Computed values

We ran r²SCAN on Sn substituting for In in CuPt-ordered InGaSb2 in R3m (1 in 7) (remark: doubtful) and found that its substitution energy is 0.62 eV.

When a freestanding sheet of Ga6Te3Se2S is calculated with GGA-PBE (remark: doubtful), the ionization potential is 5.10 eV.

Experiment gives Sb2Se3 (Pnma) an electron affinity of 4.15 eV. When a freestanding sheet of rhombohedral antimony triselenide (3L) is calculated with r²SCAN+rVV10, the EA is 4.91 eV.

When CoCu2 in I4/mmm, no. 139 is calculated with GGA-PBEsol (remark: without LO-TO splitting), the maximum zone-center phonon frequency (no LO-TO splitting) is 255 cm⁻¹.

We ran GGA-PBEsol on a (001)-oriented slab of sodium hexafluoroarsenate (ca. 8 Å thick, in the ordered crystal's own setting) and found that its unit-cell edge length a is 5.734 Å, its mean nearest-neighbour distance is 1.823 Å and its vertical distance between the top and bottom atoms is 7.842 Å.

We ran EAM (force field) on Fe2PtNi9 in Cmmm, no. 65 and found that its G_VRH is 72.40 GPa, its E_VRH is 191.4 GPa and its ν (Hill average) is 0.322.

We ran r²SCAN on InGaC3N6 in R3c and found that its electron effective mass m* is 0.88 m_0.

We ran GGA-PBE on a (110)-oriented slab of triiron aluminide (film thickness ~8 Å) and found that its unit-cell edge length a is 4.071 Å, its unit-cell edge length b is 5.758 Å, its mean nearest-neighbour distance is 2.458 Å and its vertical distance between the top and bottom atoms is 6.539 Å.

Measurements on NbSe2 (P63/mmc) find a work function of 5.9 eV. When a freestanding sheet of niobium diselenide in P6_3/mmc, no. 194 (3L) is calculated with PBE+D3(BJ), the work function is 5.58 eV.

We ran GGA-PBEsol on a neutral Sn vacancy (next to 4 S and 2 Se) in a sheet of SnSSe (27-atom cell) and found that its vertical distance between the top and bottom atoms is 4.124 Å, its average outward relaxation of the first-neighbor shell around the defect is 0.349 Å and its displacement d_max of the most displaced host atom is 1.335 Å.

We ran GGA-PBE on a (11-20)-oriented surface of CdZnTe2 in P3m1, no. 156 (film 6.8 angstroms in thickness) and found that its mean nearest-neighbour distance is 2.673 Å, its distance between the top and bottom atomic planes of the slab is 5.003 Å and its shortest interatomic contact is 2.600 Å.

When a (111)-oriented surface of manganese metal in Fm-3m, no. 225 (film 10.1 angstroms in thickness) is calculated with revPBE (remark: doubtful: it includes the strain energy of another functional's geometry), the E_surf is 2.47 J/m^2.